Computed values

| crystal | space group | theory | remark | net magnetization [μB/atom] | observed |
|---|---|---|---|---|---|
| LaScGe2O7 | C2 | HSE06 hybrid DFT | - | 0.00 | - |
| tungsten manganese carbide W3Mn20C6 | R-3m, No. 166 | r2SCAN meta-GGA | the magnetic order is undecided | 0.00 | - |
| sodium beryllium hydride Na3BeH5 | I4/mcm, No. 140 | r2SCAN meta-GGA | - | 0.00 | - |
| YbTaO4 | P2/c | r2SCAN meta-GGA | the magnetic order is undecided | 0.17 | saturation moment per atom = 0.249 μB (M' monoclinic, powder, isothermal magnetization up to 14 T) |
| α-CdSO4 | Pmn21 | r2SCAN meta-GGA | - | 0.00 | - |
| beta-Na2S2 | - | r2SCAN+rVV10 | - | 0.00 | - |
| Mn4Fe2Ga3 | P-3m1 | r2SCAN meta-GGA | - | 2.10 | - |
| Ga2Te2Se | Imm2, No. 44 | r2SCAN+rVV10 | - | 0.00 | - |
| gadolinium zinc aluminum germanide GdZnAlGe2 | P3m1, No. 156 | DFT (PBEsol) | the magnetic order is undecided | 1.40 | - |
| intermetallic Ta3Fe8Ga | P3m1, No. 156 | r2SCAN meta-GGA | - | 1.31 | - |
| SnVO4 | Cmmm | r2SCAN meta-GGA | the magnetic order is undecided | 0.17 | - |
| lanthanum cobalt arsenide LaCoAs2 | P4/nmm, No. 129 | r2SCAN meta-GGA | - | 0.00 | - |